Calculated properties

We ran r²SCAN on SrRh3O6 in P-31m and found that its E<sub>form</sub> is -1.38 eV/atom.
When Zn<sub>2</sub>VN<sub>3</sub> in No. 36 is calculated with G0W0@r²SCAN, the minimum over k of E<sub>c</sub>(k) − E<sub>v</sub>(k) in r2SCAN-based G0W0 is 2.56 eV and the G₀W₀/r²SCAN gap difference E<sub>g</sub>(direct) − E<sub>g</sub>(fundamental) is 0.20 eV. Measurements on Zn2VN3 (alloy, P63mc) find a band gap of 2.15 eV (film, optical transmittance edge).
We ran r²SCAN+rVV10, harmonic on BiAlO<sub>3</sub> in No. 160 and found that its lowest zone-centre optical mode frequency calculated with r2SCAN (negative if imaginary) is 122 1/cm, its r2SCAN frequency of the highest-lying Γ phonon before the LO-TO correction is 675 1/cm, its lowest phonon frequency at cell-doubling wave vectors from r2SCAN (negative values denote imaginary modes) is -105 1/cm, its most negative vibrational frequency with the r2SCAN meta-GGA (0 if all frequencies are real) is -105 1/cm and its maximum phonon frequency (r2SCAN) is 773 1/cm.
We ran r²SCAN on SrNiPd<sub>4</sub>Ge<sub>3</sub> in No. 63 and found that its net magnetic moment μ is 0.00 Bohr magnetons per atom.
We ran r²SCAN on CrMn in No. 129 and found that its bulk elastic modulus is 90 GPa.
We ran GGA-PBEsol on Pr<sub>2</sub>Fe<sub>3</sub>Co<sub>6</sub>Si<sub>9</sub> in No. 139 (remark: 4f moments left out; the magnetic order is undecided) and found that its net magnetic moment μ is 0.08 Bohr magnetons per atom.
When Cs<sub>3</sub>NiF<sub>5</sub> in No. 123 (element: Ni) is calculated with PBEsol+U+V (U and V by linear response), the largest magnetic moment on any atom calculated with PBEsol+U+V is 1.72 Bohr magnetons.
We ran r²SCAN on LiInSn<sub>2</sub> in No. 138 and found that its E<sub>form</sub> is -0.13 eV/atom.